{"compound": "LaBi2", "space_group": "Cmce", "method": "PET-MAD-S 1.6 (machine-learned potential)", "volume per atom [Å^3/atom]": 33.1}
{"compound": "ordered Mg0.5Zn0.5S0.5Se0.5", "space_group": "P3m1", "method": "GGA-PBEsol", "lattice constant a [Å]": 3.972, "c-axis length [Å]": 6.576, "mass density [g/cm³]": 3.709, "average nearest-neighbor distance [Å]": 2.419, "minimum interatomic distance [Å]": 2.394}
{"compound": "ordered Hf0.5Zr0.5N(001)", "space_group": "I41/amd", "system": "9.0 Å thick layer", "method": "vdW-DF-cx", "work function Φ [eV]": 1.95}
{"compound": "RbScO2(11-20)", "space_group": "P63/mmc", "system": "4.9 Å thick layer", "method": "SevenNet-l3i5 (machine-learned potential)", "surface energy σ [J/m²]": 0.79}
{"compound": "AlTaTe4", "space_group": "P2/m", "system": "2D form, number of layers: 1", "method": "r²SCAN", "remark": "doubtful: it includes the strain energy of another functional's geometry", "heat of formation [eV per atom]": -0.34}
{"compound": "Cr3Si", "space_group": "Pm-3n", "system": "Ga substituting for Si, 1 in 8", "method": "vdW-DF-cx", "mean density of states in a window of roughly ±0.4 eV centred on E_F [states/eV per atom]": 0.695}
{"compound": "Ca2N(11-20)", "space_group": "R-3m", "system": "8.9 Å thick layer", "method": "r²SCAN", "work function Φ [eV]": 2.26, "observed": "Ca2N (R-3m): work function = 3.5 eV (photoemission)"}
{"compound": "tetragonal WSi2", "space_group": "I4/mmm", "method": "LDA", "mean density of states in a window of roughly ±0.4 eV centred on E_F [states/eV per atom]": 0.137}
{"compound": "α-Sr2VO4", "space_group": "I4/mmm", "system": "(001) surface, 19.1 Å film", "method": "GGA-PBEsol", "mean density of states in a window of roughly ±0.2 eV centred on E_F [states/eV per atom]": 0.358, "spin polarization near E_F [%]": 83.99, "max. atomic spin moment m_s [μB]": 0.700}
{"compound": "Ni3Fe(100)", "space_group": "I4/mmm", "system": "7.0 Å thick layer", "method": "r²SCAN", "mean density of states in a window of roughly ±0.2 eV centred on E_F [states/eV per atom]": 0.852, "spin polarization near E_F [%]": -66.51, "max. atomic spin moment m_s [μB]": 3.218}
{"compound": "TaW(100)", "space_group": "Cmmm", "system": "6.5 Å thick layer", "method": "GGA-PBE", "average nearest-neighbor distance [Å]": 2.664, "slab thickness between the outermost nuclei [Å]": 4.726, "minimum interatomic distance [Å]": 2.649}
{"compound": "Au2AgSn", "space_group": "P-6m2", "system": "Pb_{Sn}, site fraction 1/8", "method": "PET-OMAD-S (machine-learned potential)", "substitutional energy [eV]": 0.31}
{"compound": "LiLaSb2(100)", "space_group": "P4/nmm", "system": "8.7 Å thick layer", "method": "GGA-PBEsol", "surface energy σ [J/m²]": 1.07}
{"compound": "SnGeO4", "space_group": "Cmmm", "method": "PET-OMat-S+D3(BJ) (machine-learned potential)", "volume per atom [Å^3/atom]": 11.0}
{"compound": "WSeTe", "space_group": "P63mc", "system": "sheet, 3 layers", "method": "GGA-PBE", "remark": "doubtful: the gap is so narrow that the bands may be inverted", "average electron effective mass [m_e]": 0.54}
{"compound": "ordered Mg0.5Zn0.5O", "space_group": "P-4m2", "method": "GGA-PBE", "polycrystalline shear modulus in the Voigt-Reuss-Hill approximation [GPa]": 43.78, "polycrystalline Young's modulus (Hill) [GPa]": 117.2, "elastic constant C11 [GPa]": 203.2, "elastic constant C12 [GPa]": 58.60, "elastic constant C13 [GPa]": 106.6, "elastic constant C33 [GPa]": 141.4}
{"compound": "CaHfNi10", "space_group": "P6/mmm", "system": "Cd_{Ni} (site 1 of 3), Cd doping level: 10%", "method": "revPBE", "remark": "doubtful", "total spin magnetic moment of the cell [μB]": 1.767}
{"compound": "ordered NiGe0.5Si0.5", "space_group": "Pmn21", "method": "GGA-PBEsol", "heat of formation [eV per atom]": -0.48}
{"compound": "PtNiAl2", "space_group": "I4/mmm", "system": "neutral Ni-on-Al antisite (site 2 of 2), 32-atom cell", "method": "LDA", "mean density of states in a window of roughly ±0.4 eV centred on E_F [states/eV per atom]": 0.461}
{"compound": "A15 Mo3Ga", "system": "Zn_{Ga}, site fraction 1/8", "method": "WC", "mean density of states in a window of roughly ±0.4 eV centred on E_F [states/eV per atom]": 0.435}
{"compound": "NbWMo2S8", "space_group": "P1", "system": "Nb_{Mo}^{0} (site 1 of 2), 24-atom supercell", "method": "PBE+D3(BJ)", "remark": "doubtful", "mean density of states in a window of roughly ±0.4 eV centred on E_F [states/eV per atom]": 0.303}
{"compound": "ordered Sc0.6In0.4N", "space_group": "C2/m", "system": "Vac_{N}^{0} (site 1 of 3), vs. pure elements, 30 atoms/cell", "method": "GGA-PBEsol", "formation enthalpy [eV]": 2.88}
{"compound": "Ga3P2As(110)", "space_group": "Cmc21", "system": "3.8 Å thick layer", "method": "GGA-PBE", "surface energy σ [J/m²]": 0.48}
{"compound": "PtNiGeSi", "space_group": "P4mm", "method": "PET-OMat-S (machine-learned potential)", "heat of formation [eV per atom]": -0.36}